1. ordered Si₀.₅Ge₀.₅ (space group P3m1), pressure: 2 GPa: DFT-PBE volumetric strain -2.493 %
2. ordered Hf₀.₅Zr₀.₅O₂ (space group P4̄m2), under biaxial strain of -1% in the (001) plane: SevenNet-0+D3(BJ) (machine-learned potential) average volume per atom 11.1 Å^3/atom
3. stannic oxide (space group C2/c): revPBE+D3(BJ) (remark: doubtful: it includes the strain energy of another functional's geometry) formation energy from the elements -1.29 eV per atom [measured: SnO2 (rutile, P42/mnm): formation enthalpy = -138.8 kcal/mol]
4. ZrTa₈AlC₆ (space group P6̄m2), under biaxial strain of +1.6% in the (0001) plane: DFT-PBEsol εzz (z normal to the (0001) plane) -1.072 %
5. CdZnSe2 (space group R3m): PW91 computed Eg 0.58 eV [measured: CdZnSe2 (alloy, F-43m): band gap = 2.1 eV (experimental value quoted from Adachi's 2009 compilation)]
6. ordered W₀.₅Mo₀.₅Se₀.₅Te₁.₅, sheet: DFT (r2SCAN) (remark: doubtful) electron affinity 3.66 eV
7. Sc₅Mn₂B₇ (space group Cmmm): DFT-PBE unit cell dimension a 7.885 Å, cell parameter along the b axis 14.17 Å, unit cell dimension c 3.266 Å
8. cadmium tin nitride (space group R3m): DFT-PBEsol average volume per atom 15.7 Å^3/atom
9. orthorhombic zinc monoantimonide, pressure: 4 GPa: HSE06@PBE computed Eg 0.49 eV [measured: ZnSb (Pbca) at ambient pressure: band gap = 0.5 eV]
10. α-tin: DFT (r2SCAN) average volume per atom 35.4 Å^3/atom [measured: volume = 34.19 Å³/atom (diffraction)]
11. BiSbSeTe2 (space group R3m), at 3 GPa: PBE+D3 (remark: without LO-TO splitting) highest optical phonon frequency at Γ 177 cm⁻¹
12. MgZnAsCl, sheet: hybrid DFT (HSE06) computed lowest direct bandgap 1.996 eV